First-principles data

The (10$\bar{1}$0) surface plane of h-BN-type MgO (film thickness 18.1 Å) was studied in HSE06@PBE, where its calculated E$_{g}$^dir equals 4.696 eV. In the lab, bulk MgO (rock-salt, Fm-3m) shows a band gap of 7.8 eV (approximate).
The (11$\bar{2}$0) surface plane of α-GeTe (space group R3m, #160) (film thickness 8.5 Å) was studied in HSEsol, where its calculated E$_{g}$^dir equals 1.273 eV.
Within HSE06@PBE, the (100) surface plane of GaAl$_{2}$P$_{3}$ (space group I$\bar{4}$m2, #119) (film thickness 7.8 Å) is found to have a calculated E$_{g}$^dir of 2.561 eV.
The (10$\bar{1}$0) surface plane of BaCP$_{2}$ (space group R$\bar{3}$m, #166) (film thickness 6.0 Å) was studied in PBE, where its calculated E$_{g}$^dir equals 0.416 eV.
Within HSE06@PBE, a two-dimensional structure of alpha-GeSe (space group Pnma, #62) (2 layers thick) is found to have a calculated E$_{g}$^dir of 1.572 eV. Measurements on GeSe (Pnma) find a smallest direct gap of 1.52 eV (nanostructure, 4 layers, diffuse reflectance).
rosiaite-type PbSb$_{2}$O$_{6}$ was studied in r2SCAN, where its calculated E$_{g}$^dir equals 2.783 eV.
Within r2SCAN+rVV10, a two-dimensional structure of ordered Sb$_{2}$Se$_{1.5}$Te$_{1.5}$ (space group Cm, #8) (1 monolayer) is found to have a calculated E$_{g}$^dir of 1.033 eV.
Within HSE06, the (11$\bar{2}$0) surface plane of ordered GaP$_{0.2}$As$_{0.8}$ (space group R3m, #160) (film thickness 8.1 Å) is found to have a calculated E$_{g}$^dir of 2.012 eV. In the lab, GaP0.2As0.8 (alloy, F-43m) shows a band gap of 1.67 eV (polycrystal, 1e+17 carriers per cm³, 300 K, direct, electroreflectance).
The (100) surface plane of GaAlO$_{3}$ (space group Pmn2$_{1}$, #31) (film thickness 10.7 Å) was studied in HSEsol (remark: doubtful: the cells may differ in a second way, such as a distortion that only some of them made, so their differences needn't come from the stated change), where its calculated E$_{g}$^dir equals 4.194 eV. Experimentally, GaAlO3 (alloy, R-3c) has a band gap of 6.45 eV (film, XPS energy-loss onset).
The (110) surface of InN (space group F-43m) (10.7 Å film) was studied in PBE, where its calculated E$_{g}$^dir equals 0.438 eV. When bulk InN (zincblende, F-43m) is measured, the band gap is 0.61 eV (direct).
The (11-20) surface of Al2CO (space group P-6m2) (5.2 Å film) was studied in HSE06@PBE, where its calculated E$_{g}$^dir equals 3.376 eV.
Within HSE06@PBE, the (100) surface plane of ordered Ge$_{0.5}$Si$_{0.5}$O$_{2}$ (space group Cmmm, #65) (film thickness 12.1 Å) is found to have a calculated E$_{g}$^dir of 4.871 eV.